First-principles data

r2SCAN gives Mo2V (space group No. 139) a phonon resistivity ρ_ph perpendicular to c at T = 300 K of 4.698 μΩ-cm, a ρ_ph(300 K) along c of 5.081 μΩ-cm, a λ of 0.236 and an electron mean free path at 300 K of 17.65 nm.

PBEsol gives Cu2Nb (space group No. 191) (remark: doubtful) a phonon resistivity ρ_ph perpendicular to c at T = 300 K of 29.79 μΩ-cm.

r2SCAN gives AuMoV2 (space group No. 129) a phonon resistivity ρ_ph perpendicular to c at T = 300 K of 29.57 μΩ-cm, a ρ_ph(300 K) along c of 23.84 μΩ-cm, a λ of 0.585 and an electron mean free path at 300 K of 7.257 nm.

r2SCAN predicts that MAX-phase V2CGe has a phonon resistivity ρ_ph perpendicular to c at T = 300 K of 28.48 μΩ-cm, a ρ_ph(300 K) along c of 31.33 μΩ-cm, a λ of 0.490 and an electron mean free path at 300 K of 4.522 nm. In experiments on it, the resistivity is 36 μΩ cm (300 K) and the resistivity is 21 μΩ cm (295 K).

PBEsol predicts that hafnium diantimonide (space group No. 129) has a phonon resistivity ρ_ph perpendicular to c at T = 300 K of 24.11 μΩ-cm, a ρ_ph(300 K) along c of 115.2 μΩ-cm, a λ of 0.542 and an electron mean free path at 300 K of 6.496 nm.

PBEsol predicts that V-phase AlSc2Si2 has a phonon resistivity ρ_ph perpendicular to c at T = 300 K of 28.57 μΩ-cm, a ρ_ph(300 K) along c of 23.94 μΩ-cm, a λ of 0.256 and an electron mean free path at 300 K of 8.766 nm.

r2SCAN gives HfTiNbAu (space group P4mm) a phonon resistivity ρ_ph perpendicular to c at T = 300 K of 25.79 μΩ-cm, a ρ_ph(300 K) along c of 39.06 μΩ-cm, a λ of 0.650 and an electron mean free path at 300 K of 3.191 nm.

PBEsol gives Rh5Mo (space group No. 189) (cell parameters taken from MoPd5) a phonon resistivity ρ_ph perpendicular to c at T = 300 K of 25.13 μΩ-cm, a ρ_ph(300 K) along c of 14.70 μΩ-cm, a λ of 0.413 and an electron mean free path at 300 K of 4.551 nm.